{"formula": "tetragonal Sn₂Zr₃Sc", "sg": "P4̄m2", "case": "Sn-site Si, 1 in 8", "xc": "DFT (PBEsol)", "electronic density of states near the Fermi level (within about 0.4 eV) [states/eV per atom]": 0.875}
{"formula": "MnCuFe8Pd4Ni2", "sg": "I4/mmm", "xc": "PET-OMat-S (machine-learned potential)", "Voigt–Reuss–Hill shear modulus [GPa]": 69.40, "isotropic Young's modulus in the Voigt–Reuss–Hill (VRH) scheme [GPa]": 173.9, "max. Γ phonon freq. (computed cell) [cm-1]": 264.8, "excess enthalpy over a mechanical mixture of P4/mmm MnFe₄Pd₂Ni and P4/mmm CuFe₄Pd₂Ni [meV/atom]": 13.38, "Poisson's ratio from the Hill-averaged bulk and shear moduli": 0.253, "polycrystalline longitudinal elastic wave velocity vl [km/s]": 4.817}
{"formula": "tetragonal PdZr₂Sb₃", "sg": "P4̄m2", "xc": "DFT (PBEsol)", "volume per atom [Å3/atom]": 21.8}
{"formula": "monoclinic YKGeS₄", "sg": "P2₁", "case": "neutral missing S atom (site 1 of 4), 28-atom cell", "xc": "DFT (LDA)", "calculated largest spacing between adjacent energy levels near the Fermi level [eV]": 1.939, "calculated highest occupied to lowest unoccupied eigenvalue gap [eV]": 1.939, "measured": "undoped YKGeS4 (P21): band gap 3.15 eV"}